First-principles data

Hg3MgS2Te2 (R3m), ε_biax = -2% in the (0001) plane
functional: MACE-MPA-0 (machine-learned potential)
volume: 30.7 Å³ per atom

SrGeSSe (P4/mmm)
functional: MS2
volume: 25.6 Å³ per atom

ordered GeS0.8Te0.2 (C2/m)
functional: PET-OMAD-S (machine-learned potential)
volume: 20.4 Å³ per atom

SrCuBi (P-6m2)
functional: HSE06 hybrid DFT
volume: 28.4 Å³ per atom

SrAg5 (P6/mmm)
functional: PET-OMat-S (machine-learned potential)
volume: 22.4 Å³ per atom
lab value: volume = 21.47 Å³/atom (diffraction)

BaCdIn3 (I4mm)
functional: MS-B86bl
volume: 29.7 Å³ per atom

Cs2Ga2SeTe3 (C2)
functional: r2SCAN+D3(BJ)+SOC
volume: 37.4 Å³ per atom

NiAs-type BaO (P63/mmc), +1.2% uniaxial strain along [1-100]
functional: PET-OMat-S (machine-learned potential)
volume: 21.5 Å³ per atom

carbon dioxide (R-3m)
functional: rVV10
remark: doubtful: two programs disagree under rVV10
volume: 14.1 Å³ per atom
lab value: CO2 (Pa-3): volume = 14.82 Å³/atom (150 K, diffraction)

GeTaV (I4/mmm)
functional: r2SCAN meta-GGA
volume: 15.2 Å³ per atom

anhydrous copper nitroprusside (C5CuFeN6O), ε_biax = +2.4% in the (001) plane
functional: DFT (PBEsol)
volume: 20.0 Å³ per atom

Ca2Zn3Se5 (R3m)
functional: r2SCAN meta-GGA
volume: 27.1 Å³ per atom

NbTi (I4/mmm)
functional: r2SCAN meta-GGA
volume: 17.5 Å³ per atom

Hf3O8Pb (Immm)
functional: r2SCAN meta-GGA
volume: 12.9 Å³ per atom

PbSSeSn (P2/m)
functional: r2SCAN meta-GGA
volume: 27.0 Å³ per atom

RbCsMgBrCl3 (I4mm)
functional: HSE06 hybrid DFT
volume: 32.1 Å³ per atom

FGeLaN2 (Cmcm)
functional: DFT (PBEsol)
volume: 15.3 Å³ per atom

Al2N3Y (Cmc21)
functional: r2SCAN-L
volume: 12.4 Å³ per atom

ordered ReS1.5Te0.5 (Pm)
functional: optPBE-vdW
volume: 20.9 Å³ per atom

Mg5Zn (P-6m2)
functional: optB86b-vdW
volume: 21.2 Å³ per atom

KCuCl2 (I-42d)
functional: HSE06 hybrid DFT
volume: 25.5 Å³ per atom

In3Ti (I4/mmm)
functional: optB86b-vdW
volume: 21.0 Å³ per atom

Mn4RuTa (F-43m), ε_biax = -1% in the (111) plane
functional: r2SCAN meta-GGA
volume: 12.0 Å³ per atom

GeNb4Sc4Sn3 (I4mm)
functional: r2SCAN meta-GGA
volume: 21.0 Å³ per atom

wurtzite magnesium telluride, ε_biax = -1.5% in the (0001) plane
functional: HSE06 hybrid DFT
volume: 33.1 Å³ per atom
lab value: unstrained MgTe (P63mc): volume = 33.00 Å³/atom (diffraction)

CaRh2ZnSi (I4mm), at 5 GPa
functional: r2SCAN meta-GGA
volume: 16.5 Å³ per atom

CGe4Si3 (Pm), ε_biax = -3.6% in the (100) plane
functional: HSE12
volume: 17.5 Å³ per atom

Ge4S3SeTe4 (P3m1)
functional: r2SCAN+rVV10
volume: 24.3 Å³ per atom

ordered In0.75Al0.25P (R3m)
functional: HSE06 hybrid DFT
volume: 24.3 Å³ per atom

Fe2YZn (R3m)
functional: DFT (PBEsol)
volume: 16.5 Å³ per atom

C15 Cr2Ta, uniaxially strained by +2% along [111]
functional: LAK
volume: 14.2 Å³ per atom
lab value: unstrained Cr2Ta (P63/mmc): volume = 14.11 Å³/atom (diffraction)

C3HfMoV (P-3m1)
functional: r2SCAN meta-GGA
volume: 10.5 Å³ per atom